formula & space group & case & measured & method & remark & result \\
\hline
Au2Cu3 & R-3m & - & - & HSE06 hybrid DFT & - & theoretical band gap 0.00 eV \\
ZrPdGe (zirconium palladium germanide) & P2₁/m & (010) surface plane, 3.9 Å film & - & r²SCAN+SOC & doubtful: it includes the strain energy of another functional's geometry & surface energy γ 1.85 J/m² \\
Cs₂CuAuI₆ (cesium copper gold iodide) & I4/mmm & (100) surface plane, 4.0 Å film & - & HSE06 hybrid DFT & - & theoretical band gap 1.18 eV \\
GaAs & P42/mnm & (100) surface, 13.8 Å film & bulk GaAs (F-43m): band gap 1.42 eV (300 K) & HSEsol & - & theoretical direct band gap 1.593 eV \\
Ti₃Nb₂C₂N₃(001) surface & I4/mmm & 10.8 Å film & - & HSE12s & - & theoretical band gap 0.00 eV \\
Fe-Co-Ga compound Fe₄CoGa & P4/mmm & - & - & r²SCAN+rVV10 & - & electronic DOS in a window of about ±0.4 eV centered on the Fermi energy 0.563 states/eV per atom; spin polarization near the Fermi level -45.79 %; maximum local spin moment 2.904 μB \\
Sc₆Zn₅Si (scandium zinc silicide) & Cmmm & - & - & r²SCAN+D3(BJ) & - & heat of formation -0.49 eV atom⁻¹ \\
Co-Ni-Cu compound Co₂NiCu₃ & P3m1 & Fe_Cu (site 1 of 6), 5.56% Fe & - & r2SCAN meta-GGA & - & a-axis lattice constant 2.484 Å; cell length c 24.91 Å; mean distance between the dopant and its 12 nearest neighbours 2.513 Å; relative change in mean atomic volume -0.021 % \\
HfFe₄Ge₆ (hafnium iron germanide) & I4̄2m & (100) surface plane, 9.1 Å film & - & PET-OMat-S (machine-learned potential) & - & surface energy γ 1.60 J/m² \\
B19 TiPt & Pmma & (110) surface, 7.1 Å film & - & PET-MAD-S 1.6 (machine-learned potential) & - & surface energy γ 1.79 J/m² \\
CdSnO3 & Pnma & - & - & r2SCAN meta-GGA & - & heat of formation -1.64 eV atom⁻¹ \\
Y3Ni7Ge4 & C2/m & neutral Y vacancy (site 2 of 2), 28-atom cell & - & r2SCAN meta-GGA & - & average outward displacement of the defect's nearest neighbors -0.039 Å; largest atomic shift in the host crystal 0.212 Å \\
ScCuGe (scandium copper germanide) & P6̄2m & - & a = 6.518 Å (Guinier powder X-ray diffraction) & r2SCAN meta-GGA & - & a-axis lattice constant 6.499 Å; cell length c 3.961 Å \\
Cu₄SiGe & Imma & - & - & r2SCAN meta-GGA & - & density ρ 7.483 g cm⁻³; average nearest-neighbor distance 2.406 Å; a-axis lattice constant 5.177 Å; b 5.177 Å; cell length c 11.75 Å; mean Ge–neighbor distance (9 nearest neighbors) 2.541 Å \\
Hf2TaGe2 & P4/mbm & (100) surface, 10.3 Å film & - & r2SCAN meta-GGA & - & electronic DOS in a window of about ±0.2 eV centered on the Fermi energy 0.621 states/eV per atom \\
AgCuO2 & P21/c & (001) surface, 9.6 Å film & - & HISS+SOC & - & theoretical band gap 0.00 eV \\